Computed values

Crystal; Symmetry; Case; Functional; Remark; Result; measured
Ca2Cu3Sb; R-3m, No. 166; -; PBEsol+SOC; doubtful: it includes the strain energy of another functional's geometry; ΔEf -0.26 eV atom⁻¹; -
TaIrRhZn; I-4m2; +1.5% uniaxial strain along [001]; HSE06; without LO-TO splitting; highest Γ-point phonon frequency 209 cm⁻¹; -
BaCu2Sn; R-3m, No. 166; on the lattice of BaAu2Sn; WC; -; "DOS within ~0.2 eV of EF 0.334 states/eV per atom; ⟨vF⟩ 6.142 10⁵ m/s"; -
MgV2O6; C2/m; -2.4% biaxial strain in the (010) plane, other dimensions held; HSE06; without LO-TO splitting; highest Γ-point phonon frequency 1063 cm⁻¹; unstrained MgV2O6 (monoclinic brannerite-type, C2/m): highest zone-centre phonon = 922 cm⁻¹ (powder, 300 K, Raman)
PtCo2Pd; P4mm, No. 99; -; r2SCAN; doubtful: it relaxed to a cell whose proportions differ from the given one's by over 8%; "elastic constant C12 109.1 GPa; elastic constant C13 186.2 GPa; elastic constant C33 269.4 GPa; elastic constant C44 108.2 GPa; largest atomic spin magnetic moment 2.163 μ_B; Poisson's ratio (Hill) 0.327"; -
ordered RbNaSe0.5Te0.5; P4mm, No. 99; on the lattice of Cs2Na2SeTe; WC; -; calculated electronic band gap 1.68 eV; -
NaPtAgGe2; I-4m2, No. 119; -; r2SCAN; -; bulk modulus 75 GPa; -
BaLaI5; C2/c, No. 15; -; HSE06; -; calculated direct band gap 3.257 eV; -
Ta4CP; C2/m, No. 12; -; HSE06; -; atomic volume 15.4 A^3/atom; -
CaZnSi; P63/mmc; -; HSE06; without LO-TO splitting; highest Γ-point phonon frequency 323 cm⁻¹; -
Ga2Al2N3P; P3m1, No. 156; -0.8% biaxial strain in the (0001) plane; r2SCAN; without LO-TO splitting; highest Γ-point phonon frequency 748 cm⁻¹; -
CdSc4P4S; R3m, No. 160; -; r2SCAN; -; hole effective mass mh* harmonically averaged over directions 2.404 m0; -
ordered Zr0.75Hf0.25Zn; P4/mmm, No. 123; -; vdW-DF3-opt1; -; DOS within ~0.2 eV of EF 0.271 states/eV per atom; -
Ag2InBiCl6; R3, No. 146; -; r2SCAN; -; hole effective mass mh* harmonically averaged over directions 1.368 m0; -
VWPt2; Cmmm, No. 65; -; r2SCAN; -; "e-ph coupling constant 0.600; average distance an electron travels between collisions at 300 K 5.144 nm"; -
ordered SrS0.2Se0.8; I4/mmm, No. 139; at 1 GPa; PBEsol; -; "lowest optical phonon frequency at Γ (imaginary shown as negative) 42.33 cm⁻¹; ⟨ε∞⟩ 5.341; polarization-averaged long-wavelength refractive index 2.311; linear birefringence (e-ray index minus o-ray index) -0.002"; -
Fe2CoPt2Ni; P4mm, No. 99; -; r²SCAN+rVV10; -; ΔEf -0.17 eV atom⁻¹; -
NaZn2GaO4; I-42m, No. 121; +2% biaxial strain in the (110) plane; r2SCAN; -; "strain-induced change in total energy 4.819 meV atom⁻¹; mean in-plane stress σ∥ (positive = tensile) 3.218 GPa"; -
SrMgCu2Si2; P-3m1, No. 164; on the lattice of SrMgPt2Si2; r2SCAN; -; "DOS within ~0.2 eV of EF 0.407 states/eV per atom; free-carrier plasma energy averaged over all directions 4.616 eV; unscreened plasma energy in the basal plane 4.918 eV; bare c-axis plasma frequency ωp,c 3.943 eV; direction-averaged ρλ 14.98 10⁻¹⁶ Ω m²; in-plane ρ0 × λ (⊥ c) 13.60 10⁻¹⁶ Ω m²"; -
Zn3SSe2; P3m1, No. 156; -; r2SCAN; -; calculated direct band gap 1.974 eV; -
Y3O; P6322, No. 182; -; HSE06; -; calculated electronic band gap 0.00 eV; -
HfAuCu4; F-43m, No. 216; +1% biaxial strain in the (001) plane; r2SCAN; -; "calculated density 12.65 g/cm^3; nearest-neighbor distance averaged over all atoms 2.568 angstrom; smallest first-neighbour distance of gold 2.837 angstrom; longest Au–X distance (X = first-shell neighbor) 2.994 angstrom; strain component in the direction normal to (001) -0.899 %"; -
2H-WTe2; -; -; LDA; -; lowest optical phonon frequency at Γ (imaginary shown as negative) 25.92 cm⁻¹; -
Rb2IBrF2; Cmcm, No. 63; -; PBEsol; -; bulk modulus 20 GPa; -
alpha-As2Te3; -; -; HSE06+D3; -; atomic volume 28.5 A^3/atom; volume = 28.47 Å³/atom (diffraction)
ordered Mg0.5Cd0.5Se0.5Te0.5; R3m, No. 160; on the lattice of MgZnSeTe; r²SCAN+SOC; -; calculated electronic band gap 1.48 eV; -
MgTiIrZn; F-43m; -; r²SCAN-L; -; "DOS within ~0.2 eV of EF 0.755 states/eV per atom; ⟨vF⟩ 3.197 10⁵ m/s"; -
ordered Hg0.5Mg0.5Se0.75Te0.25; P-4m2, No. 115; -0.8% biaxial strain in the (100) plane; v2-sregTM; -; calculated direct band gap 0.513 eV; -
Hf2Ti3VN6; P-3m1, No. 164; -; PET-MAD-S 1.6 (machine-learned potential); -; bulk modulus 249 GPa; -
SiTe; Cmc21, No. 36; -1% biaxial strain in the (010) plane; r²SCAN+D3(BJ); -; "longest Si–X distance (X = first-shell neighbor) 2.525 angstrom; strain component in the direction normal to (010) 0.935 %"; -
Sn3S2I2; C2/m, No. 12; -; PET-MAD-S 1.6 (machine-learned potential); -; "Voigt–Reuss–Hill shear modulus 10.72 GPa; Young's modulus (Voigt–Reuss–Hill average) 26.84 GPa; Γ-point frequency of the computational cell's topmost phonon branch 246.5 cm⁻¹; Poisson's ratio (Hill) 0.253; longitudinal wave velocity of the polycrystalline aggregate 2.634 km/s; transverse sound velocity vt of the polycrystalline aggregate 1.516 km/s"; -
Cd6STe5; P-3m1; -; HISS+SOC; -; calculated electronic band gap 0.00 eV; -